When Ba6YMn(BO3)6 (P-1) is calculated with r2SCAN+U, the average volume per atom is 13.9 Å³ per atom.

When Ba₃(CO₃)Cl₄ (#62) is calculated with AMSET without the carriers' screening of phonons (r2SCAN's bands fitted to HSE06's, with spin-orbit coupling), the p-type carrier mobility at 900 K computed with AMSET is 0.0 cm² V⁻¹ s⁻¹, the maximum p-type power factor at 900 K from AMSET is 0.2 μW/(cm K²), the p-type Seebeck coefficient S (10¹⁹ cm⁻³, 900 K, AMSET) is 552 μV/K, the figure of merit zT at 900 K and optimal hole doping, using an assumed value of κ_l is 0.02, the AMSET-calculated p-type mobility at 900 K along the axis with the second-highest mobility is 0.0 cm² V⁻¹ s⁻¹ and the intrinsic hole–polar-phonon scattering rate at 900 K is 3364.0 per ps.

When cubic Laves phase CaPt₂ is calculated with r2SCAN, the ω_log (r2SCAN) is 11.1 meV, the r2SCAN London penetration depth λ_L in the clean limit is 49 nm, the intrinsic coherence length ξ_0 from r²SCAN is 549 nm and the λ_ep⟨(ħω)²⟩ with the r²SCAN functional is 79 meV².

We ran r2SCAN+rVV10 on the Ba(O₂)₂ (130) surface (#15) and found that its E_vac − E_F is 4.21 eV.

When Mg2InGe2 (P4/mbm) is calculated with r2SCAN, the mass density is 4.91 g/cm³, the energy relative to competing phases is 184 meV/atom, the crystal binding energy relative to isolated atoms is 2.74 eV/atom and the electronic DOS g(E_F) is 0.31 per eV per atom.

We ran r2SCAN+rVV10 on the (101) surface of Si2BAs (I-42d) and found that its surface energy is 1.71 J/m^2.

We ran r2SCAN on Ag₃Ge₅P₆ (#217) and found that its net magnetization is 0.00 μB per atom.

We ran optB86b-vdW on InTe (#194) and found that its average volume per atom is 36.1 Å³ per atom. In the lab, InTe (Fm-3m) shows a volume of 29.22 Å³/atom (diffraction).

When Hf₃InC₂ (#194) is calculated with r2SCAN, the formation energy per atom is -0.94 eV/atom.

We ran r2SCAN+rVV10 on KP (#19) and found that its formation energy per atom is -0.56 eV/atom.

We ran r2SCAN+rVV10 on chalcopyrite BeGeAs₂ and found that its lattice thermal conductivity κ_a at 300 K from r2SCAN BTE calculations is 47.61 W m⁻¹ K⁻¹, its r2SCAN lattice thermal conductivity κ_L in the b direction at 300 K from the phonon Boltzmann equation is 47.61 W m⁻¹ K⁻¹, its κ_L,c(300 K) from DFT (r2SCAN) + phonon BTE is 45.95 W m⁻¹ K⁻¹, its MFP below which phonons contribute 50% of κ_lat at 300 K (r²SCAN, BTE) is 379.3 nm, its κ_L (avg., isotopically pure, 300 K, r2SCAN-BTE) is 49.71 W m⁻¹ K⁻¹ and its four-phonon scattering rate of heat-carrying phonons normalized to their total rate at 300 K (Boltzmann equation, r2SCAN functional) is 6.1 %.

We ran PBEsol on TaMoN (#129) and found that its square-wire resistivity ρ (w = 8 nm, T = 300 K) is 22.8 μΩ·cm.

When MgCd2Se3 (Cmc21) is calculated with r2SCAN, the formation energy per atom is -1.00 eV/atom.

When TlTiSbO₆ (#149) (temperature: 300) is calculated with HSE06, the HSE06 lattice thermal conductivity κ_lat in the c direction at 300 K from the phonon Boltzmann equation is 4.95 W m⁻¹ K⁻¹.

When LiZn₂AlSe₄ (#121) is calculated with HSE06, the average volume per atom is 23.0 Å³ per atom.

We ran Boltzmann equation in r2SCAN, with Sr's mass set to 137.3 on Sr3Ga3NbSi2O14 (P321) (temperature: 300, mass of: Sr, mass: 137.3) and found that its r2SCAN Boltzmann-transport lattice thermal conductivity κ_lat at 300 K, averaged over x, y and z, with the mass of one element artificially changed is 1.59 W m⁻¹ K⁻¹, its lattice thermal conductivity along the most conductive direction at 300 K (BTE, r2SCAN, atomic mass of one element changed) is 2.02 W m⁻¹ K⁻¹, its smallest principal component of the lattice thermal conductivity tensor at 300 K from the Boltzmann transport equation with r²SCAN and a modified mass for one element is 1.37 W m⁻¹ K⁻¹, its κ_lat anisotropy ratio (max/min) at 300 K from the r2SCAN phonon BTE with mass substitution on a single element is 1.47, its orientationally averaged lattice thermal conductivity κ_l at 300 K with monoisotopic elements and mass substitution on one species (Peierls–Boltzmann equation, r2SCAN) is 1.60 W m⁻¹ K⁻¹ and its mean relative phonon linewidth at 300 K (BTE, r2SCAN, one element's mass changed) is 3.12 %.